orthorhombic Mg2 O4 Zr1 in Imma, orthorhombic was studied in AM05+U, where its computed E_gap equals 3.84 eV.

MnRuAl in P4/nmm was studied in DFT-HSE06, where its computed E_gap equals 0.00 eV.

Cu2ZnSnS3Se in P1 (-1% uniaxial strain along [010]) was studied in evGW@r2SCAN, where its computed E_gap equals 0.62 eV.

Within DFT-r2SCAN, Ca2SeTe in P-6m2 is found to have a computed E_gap of 2.60 eV.

Within SCAN, trigonal Hf1 Se3 Te1 Zr1 in P3m1, trigonal (ε = -2.25% along [11̄00], all other strain components zero) is found to have a computed E_gap of 0.00 eV.

Within HSE12s, TaNbMo10 in C2/m is found to have a computed E_gap of 0.00 eV.

orthorhombic Hg1 Se1 Sn1 in Cmme, orthorhombic (+1% (001) biaxial strain) was studied in DFT-HSE06, where its computed E_gap equals 0.00 eV.

Within PBEsol+DMFT, Ti4GeC2Sb in P-6m2 is found to have a computed E_gap of 0.00 eV.

Within DFT-HSE06, rhombohedral Ba1 Co1 Ir2 in R3m, rhombohedral is found to have a computed E_gap of 0.00 eV.

cubic K2 Nb1 O6 Sb1 in Fm3̄m, cubic was studied in GW (G0W0@r2SCAN), where its computed E_gap equals 4.31 eV.

Within HISS, monoclinic Cl1 I1 K1 in Cm, monoclinic is found to have a computed E_gap of 3.47 eV.

Within DFT-HSE06, orthorhombic Ba2 O5 W1 in Pnma, orthorhombic (+3.6% uniaxial strain parallel to [100]) is found to have a computed E_gap of 4.35 eV. In the lab, unstrained Ba2 O5 W1 (Pnma) shows a band gap of 3.9 eV (powder, UV-vis diffuse reflectance).